Computed values

Calculations on Pb3ZrTiRuO9 (Amm2) (-1.2% equibiaxial strain in (100)) with r²SCAN+rVV10 yield a volume of 12.8 Å³/atom.

With PET-MAD-S 1.6+D3(BJ) (machine-learned potential), we obtain for K2ScTlF6 (R3) a volume of 17.8 Å³/atom.

With PET-OMAD-S (machine-learned potential), we obtain for TiAl3Cu12 (Fmm2) (uniaxial strain ∥ [100]: -1%) a volume of 12.0 Å³/atom.

With MS0, we obtain for Hf4CB (I41md) a volume of 16.9 Å³/atom.

Calculations on Hf2C3 (Cmcm) with PET-OMat-S (machine-learned potential) yield a volume of 11.8 Å³/atom.

With HSE06 hybrid DFT, we obtain for BaPdZn3 (Pm-3m) (P = 2 GPa) a volume of 23.1 Å³/atom.

Calculations on CaGe4O4 (I41/amd) with DFT (PBEsol) yield a volume of 22.4 Å³/atom.

Calculations on Hf3ZrBi2P2 (P3m1) with HSE06 hybrid DFT yield a volume of 21.3 Å³/atom.

With r²SCAN+rVV10, we obtain for Pb3Hg2S5 (R3m) a volume of 26.5 Å³/atom.

With PET-MAD-S 1.6 (machine-learned potential), we obtain for BaScGeF (P4/nmm) a volume of 25.6 Å³/atom.

With PET-OMat-S (machine-learned potential), we obtain for LaYIr2Zn (Pmmn) a volume of 21.2 Å³/atom.

Calculations on Mo2TaNbAs6 (Cm) with DFT (PBEsol) yield a volume of 17.8 Å³/atom.

With PET-OMat-S (machine-learned potential), we obtain for Co2Pt4Ni3 (C2/m) a volume of 13.2 Å³/atom.

Calculations on NiV2S4 (C2/m) with DFT-LDA yield a volume of 13.8 Å³/atom.

Calculations on Cs4CdZnGe2 (C2/m) (+1.5% biaxial strain in the (001) plane) with PET-OMAD-S (machine-learned potential) yield a volume of 38.8 Å³/atom.

With r2SCAN meta-GGA, we obtain for SbGa4NAs4 (R3m) a volume of 21.6 Å³/atom.

With PET-MAD-S 1.6 (machine-learned potential), we obtain for Nb8V (I4/mmm) a volume of 17.7 Å³/atom.

With MACE-MPA-0 (machine-learned potential), we obtain for PbZn4Se5 (I4/mmm) a volume of 21.8 Å³/atom.

Calculations on Ti2NbCo4Ge4 (Immm) (+0.75% equibiaxial strain in (010)) with DFT (PBEsol) yield a volume of 13.5 Å³/atom.

With r2SCAN meta-GGA, we obtain for indium monobromide (InBr) (Pm-3m) a volume of 31.3 Å³/atom. In the lab, InBr (Cmcm) shows a volume of 32.67 Å³/atom (diffraction).

With HSE06 hybrid DFT, we obtain for Zr2FeAl3 (P63/mmc) (remark: not the ground state; doubtful) a volume of 17.3 Å³/atom.

With DFT (PBEsol), we obtain for ordered In1.5Al0.5O3 (R3) (P = 9 GPa) a volume of 11.0 Å³/atom.

With DFT (PBEsol), we obtain for TiPd2Cu4 (C2/m) a volume of 12.9 Å³/atom.

Calculations on CS2 (P42/mnm) (at 0.5 GPa) with PET-OMAD-S+D3(BJ) (machine-learned potential) yield a volume of 22.4 Å³/atom.

Calculations on tetrachlorogermane (GeCl4) (C2/c) with HSE06+D3 yield a volume of 32.4 Å³/atom. As measured, GeCl4 (P21/c) has a volume of 29.76 Å³/atom (193 K, diffraction).

Calculations on NbCoNiAl (P-43m) with SevenNet-l3i5 (machine-learned potential) yield a volume of 13.3 Å³/atom.

With DFT (PBEsol), we obtain for Ta2Pt (I4/mmm) a volume of 16.6 Å³/atom.

Calculations on C20H16Br4FeS8Se8 (P-1) with r²SCAN+D3(BJ) yield a volume of 15.7 Å³/atom.

With DFT (PBEsol), we obtain for defect chalcopyrite HgGa2Se4 (I-4) a volume of 25.5 Å³/atom.

With r2SCAN meta-GGA, we obtain for Ca8Te3SeCl8 (C2/m) a volume of 28.3 Å³/atom.

Calculations on Rh4CuAl5 (P4/mmm) with PET-OMat-S (machine-learned potential) yield a volume of 13.5 Å³/atom.

Calculations on Ba4BiO6 (R-3c) (-1.2% biaxial strain in the (10-10) plane) with HSE06 hybrid DFT yield a volume of 18.8 Å³/atom.